Compound; Space group; System; measured; Functional; Result
magnesite (magnesium carbonate); -; N substituting for O, 1 out of 18; -; DFT-PBEsol; "net spin moment of the cell 1 μB; largest spin moment on one atom 0.536 μB"
alpha-cristobalite silicon dioxide; P4₃2₁2; (100) surface plane, 5.0 Å slab; SiO2 (phase not stated): electron affinity 0.9 eV; HSE06@PBE; electron affinity 2.27 eV
boron nitride; -; neutral N-site vacancy in a sheet, 32-atom host supercell; -; RPBE; electron affinity 2.56 eV
MnP-type PdGe; Pnma; (010) surface, 3.6 Å film; -; DFT-r2SCAN; work function 4.95 eV
AgO₄I; I-42m; (110) surface plane, 7.4 Å slab; -; PET-OMat-S+D3(BJ) (machine-learned potential); surface energy 0.28 J/m2
Al5As4Sb; Cm; S substituting for As (site 1 of 4), 1 in 12; -; DFT-PBE; "lattice constant a 7.153 Å; lattice constant b 4.134 Å; lattice constant c 16.89 Å; mean distance from the doped site to its 4 nearest neighbours 2.501 Å; change in volume per atom -0.241 %"
zinc blende indium(III) antimonide; -; -; volume 33.98 Å³/atom (diffraction); DFT-PBE; volume 36.5 Å³/atom
Ti₃Mo₄; C2/m; -; -; PET-OMat-S (machine-learned potential); formation energy -0.10 eV/atom